When InAlPSb [Cm, monoclinic] is calculated with r2SCAN, the calculated band gap is 0.80 eV.

We ran HSEsol on Cu2RhSe4 [P2/m] and found that its calculated band gap is 0.00 eV.

We ran PBEsol+SOC on a (001) film of Fe4Zn3 (about 10 Å thick ({100} on the underlying cubic axes)) and found that its calculated band gap is 0.00 eV.

When a 2D sheet of TaVMo$_{2}$O$_{11}$ [R3m, rhombohedral] (2 layers thick) is calculated with vdW-DF-C09, the calculated band gap is 1.04 eV.

When a slab cut parallel to the (110) plane of CaScZnGa (about 7 Å thick, with barium in place of the outermost calcium) is calculated with HSE06, the calculated band gap is 0.00 eV.

We ran r2SCAN on the (100) surface of YCuAs$_{2}$ [I4/mmm, tetragonal] (film 5.8 angstroms in thickness) and found that its calculated band gap is 0.00 eV.

When VRu$_{3}$ [P6$_{3}$/mmc, hexagonal] is calculated with PBEsol, the calculated band gap is 0.00 eV.

Experimentally, Ti3Al (P63/mmc) has a band gap of 0 eV (metallic, no gap). We ran LDA on trititanium aluminide [Pmmn, orthorhombic] and found that its calculated band gap is 0.00 eV.

We ran HSE06+D3(BJ) on a 2D sheet of yttrium tribromide [R-3, rhombohedral] (3 layers thick) and found that its calculated band gap is 5.15 eV.

When a 2D sheet of Ge$_{2}$SeTe [P2$_{1}$/m, monoclinic] (2 layers thick) is calculated with HSE06 (remark: doubtful: the cells may differ in a second way, such as a distortion that only some of them made, so their differences needn't come from the stated change), the calculated band gap is 0.69 eV.

Experimentally, GeTe2 (cubic) has an optical gap of 0.7 eV (film, annealed at 200 °C, crystallised, some Te-Te bonds, Tauc plot). When the (001) surface of germanium ditelluride [C2/c, monoclinic] (film 14.4 angstroms in thickness) is calculated with HSE12s, the calculated band gap is 1.05 eV.

When the (0001) surface of BaMn$_{3}$As$_{3}$ [P6$_{3}$/m, hexagonal] (film 4.1 angstroms in thickness) is calculated with PBEsol (remark: doubtful: the gap is so narrow that the bands may be crossed or inverted), the calculated band gap is 0.11 eV.

When a (100) slab of SrGaAlSe4 [P4/nbm] (thickness t = 15.3 Å) is calculated with LDA, the calculated band gap is 1.91 eV.

We ran HISS on the (010) surface of V$_{5}$Cu [Cmmm, orthorhombic] (film 6.0 angstroms in thickness) and found that its calculated band gap is 0.00 eV.

When the (101) surface of Nb$_{2}$Pd [I4/mcm, tetragonal] (film 6.0 angstroms in thickness) is calculated with PBEsol, the calculated band gap is 0.00 eV.

We ran HSE06 on the (110) surface of strontium hexafluorogermanate [Fm-3m, cubic] (film 11.9 angstroms in thickness) and found that its calculated band gap is 7.06 eV.

We ran HSE06 on the (100) surface of Pd$_{4}$Au$_{3}$Sn [I4/mmm, tetragonal] (film 6.3 angstroms in thickness) and found that its calculated band gap is 0.00 eV.

When Fe$_{2}$PdCo$_{6}$ [C2/m, monoclinic] is calculated with HSE06, the calculated band gap is 0.00 eV.

We ran rMS-RPBEl on the (110) surface of LiMgPtSb [F-43m, cubic] (film 6.9 angstroms in thickness) and found that its calculated band gap is 0.00 eV.

Experiment gives MgZn2O3 (alloy, P63mc) a band gap of 3.99 eV (film, optical transmission). We ran HSE06 on MgZn$_{2}$O$_{3}$ [Cc, monoclinic] and found that its calculated band gap is 3.23 eV.

We ran HSE06 on Y$_{4}$AsTe$_{3}$ [I4/mmm, tetragonal] and found that its calculated band gap is 0.00 eV.

When the (110) surface of Ta$_{8}$Co [I4/mmm, tetragonal] (film 13.5 angstroms in thickness) is calculated with optB88-vdW, the calculated band gap is 0.00 eV.

When BaSrRu$_{2}$Te$_{2}$O$_{12}$ [C2, monoclinic] is calculated with HISS, the calculated band gap is 3.15 eV.

When the (010) surface of Ba$_{2}$Sr$_{3}$Pd [Immm, orthorhombic] (film 11.9 angstroms in thickness) is calculated with HSE06, the calculated band gap is 0.00 eV.